Simulation summary

- GaB3P4 in Cm: PBEsol mean atomic volume 13 Å3/atom
- Pd2Ni2GeSi in P4mm: r2SCAN (remark: without LO-TO splitting) top zone-centre optical mode 411 cm⁻¹
- fluorite-type PtSn2 in Fm-3m, -1% biaxial strain in the (111) plane: optB88-vdW frequency of the lowest Γ-point optical mode (negative values denote imaginary frequencies) 110.1 cm⁻¹
- PdNiAgIn2 in No. 156: HSE06 E_f -0.3 eV atom⁻¹
- Ta2Ni4Al3Ga3 in No. 139, at the lattice parameters of V2Ni4Al3Ga3: MACE-MPA-0 (machine-learned potential) frequency of the lowest Γ-point optical mode (negative values denote imaginary frequencies) 93.66 cm⁻¹
- dilanthanum trisulfide in No. 15: PBEsol frequency of the lowest Γ-point optical mode (negative values denote imaginary frequencies) 63.35 cm⁻¹, directionally averaged lattice thermal conductivity κL at 300 K 2.180 W/mK, average lattice thermal conductivity of the isotopically pure crystal at 300 K 2.185 W/mK; vs experiment: La2S3 (γ, Th3P4-defect structure, I-43d): thermal conductivity 2.3 W/(m K)
- Ca2PF in Pmmn, +3% biaxial strain in the (001) plane: PBEsol+D3 mean atomic volume 21 Å3/atom
- Al4PAs3 in No. 160, under 2 GPa pressure: LC-ωPBE theoretical bandgap 6.9 eV
- ScInW2N6 in Pm: PBEsol theoretical bandgap 1.3 eV
- cesium hexafluorobromate(V) in No. 166, ε_biax = +2.25% in the (11-20) plane, all other strains zero: SG4 E_strain -0.578 meV/atom, average in-plane normal stress (+ tensile, − compressive) 0.332 GPa
- NbV2Al3 in No. 12: r2SCAN N(E) within ~0.4 eV of EF 0.616 states/eV per atom, ω_max(Γ) of the simulation cell 372.2 cm⁻¹, enthalpy of mixing ΔH_mix from the Cmmm end members VAl and NbAl 5.203 meV/atom
- Ti3O in R-3c: LDA mean atomic volume 13 Å3/atom; vs experiment: Ti3O (P-31c): volume 13.72 Å³/atom (diffraction)
- NaHgSbO4 in No. 82: r2SCAN frequency of the lowest Γ-point optical mode (negative values denote imaginary frequencies) -46.03 cm⁻¹, ε∞ (isotropic average) 3.462, zero-frequency electronic refractive index (directional average) 1.861
- AgCu3Al2 in No. 156: HSE06 theoretical bandgap 0.0 eV
- LiTiRhPb in No. 216, under 2.5 GPa pressure: PBEsol (remark: without LO-TO splitting) top zone-centre optical mode 397 cm⁻¹
- MnFeZn4 in No. 123: vdW-DF theoretical bandgap 0.0 eV
- CdHg3S3Te in No. 31: PBEsol Voigt–Reuss–Hill shear modulus 14.67 GPa, Young's modulus E in the Hill approximation 40.37 GPa, ω_max(Γ) of the simulation cell 274.9 cm⁻¹, enthalpy of mixing ΔH_mix from the Pmn21 end members Hg4S3Te and Cd4S3Te 2.758 meV/atom, Poisson's ratio (Voigt–Reuss–Hill average) 0.376, polycrystalline longitudinal sound velocity 3.212 km/s
- Nb5VIn2 in No. 139: r2SCAN N(E) within ~0.4 eV of EF 0.610 states/eV per atom, ω_max(Γ) of the simulation cell 245.6 cm⁻¹, enthalpy of mixing ΔH_mix from the P4/mmm end members Nb3In and V3In 29.23 meV/atom
- TiPt2Ag in No. 139: BEEF-vdW ab-plane ρ × λ 17.29 10⁻¹⁶ Ω m², ρλ figure of merit for c-axis transport 9.090 10⁻¹⁶ Ω m²
- anticotunnite dimagnesium germanide: revTPSS (remark: doubtful: it includes the strain energy of another functional's geometry) energy relative to the Fm-3m phase 27.48 meV/atom
- LaPt3Cu2 in No. 191: PBEsol N(E) within ~0.2 eV of EF 0.491 states/eV per atom, Voigt–Reuss–Hill shear modulus 76.61 GPa, Young's modulus E in the Hill approximation 200.5 GPa, stiffness matrix element C11 285.8 GPa, stiffness matrix element C12 125.7 GPa, stiffness matrix element C13 111.6 GPa
- Zr3Co2In3 in No. 189: PBEsol (remark: without LO-TO splitting) top zone-centre optical mode 216 cm⁻¹
- clausthalite (lead monoselenide), ε_biax = +2.4% in the (110) plane, all other strains zero: LDA (remark: doubtful: the gap is so narrow that the bands may be crossed or inverted) theoretical Eg (direct) 0.196 eV; vs experiment: unstrained PbSe (rocksalt, Fm-3m): smallest direct gap 0.29 eV (300 K, direct)
- SnSiO4 in No. 17: PBEsol (remark: without LO-TO splitting) top zone-centre optical mode 1046 cm⁻¹